Computed values

1. CaY2Te3 [Immm]: r2SCAN+rVV10 ΔH$_f$ -1.66 eV atom⁻¹
2. cubic CuHg$_4$ [Im-3m]: linear response in PBEsol electron-phonon coupling constant λ 0.96
3. KCu4Se4 [P-3m1]: DFT (r2SCAN) net spin moment 0.00 μB per atom
4. tetragonal Y$_2$PSe [I4$_1$/amd]: PBEsol, at 300 K with vibrations vibrationally corrected PBEsol equilibrium volume at 300 K 22.73 Å³ per atom
5. tetragonal AcOBr [P4/nmm]: DFT (r2SCAN) ε$_{inf}$ 4.06, frequency of the softest optical mode at the Brillouin-zone center 85 cm⁻¹, highest Γ-point phonon frequency including LO–TO splitting 500 cm⁻¹, average frequency of the IR-active modes 112 cm⁻¹
6. rhombohedral Na$_3$Au$_3$Bi$_2$ [R-3m]: r2SCAN+rVV10 crystal density 8.92 g cm⁻³, energy relative to the most stable decomposition products 22 meV per atom, cohesive energy 2.80 eV atom⁻¹, density of states at the Fermi level 0.04 per eV per atom
7. tetragonal NaMgAs [P4/nmm]: mBJ calculated offset of the smallest direct gap above E$_g$ from the modified Becke–Johnson (mBJ) potential 0.00 eV
8. monoclinic SrS$_4$O$_{13}$ [C2/c]: r2SCAN, of the electrons alone, at long wavelengths birefringence Δn 0.054, index of refraction 1.539
9. cubic Ag$_7$Sn [Fm-3m]: DFT (r2SCAN) bulk modulus B$_0$ 96 GPa
10. orthorhombic Cs$_3$NaGe$_4$ [Cmcm], temperature: 300: Boltzmann equation in PET-MAD, on a structure that the potential relaxed and DFT didn't relative coherence contribution to the lattice thermal conductivity at 300 K (BTE, machine-learned potential) 23 %, four-phonon scattering fraction for heat-carrying phonons at 300 K (BTE, MLIP) 12 %, phonon mean free path at 50% cumulative lattice thermal conductivity at 300 K (BTE, machine-learning potential) 8.9 nm
11. CaTa2O6 [Pmc21]: DFT-PBEsol V/N 12.8 Å³ per atom [lab value: CaTa2O6 (Pnma): volume = 12.41 Å³/atom (diffraction)]
12. orthorhombic LaZrOS$_2$ [Pnma]: r2SCAN+rVV10 ΔH$_f$ -2.68 eV atom⁻¹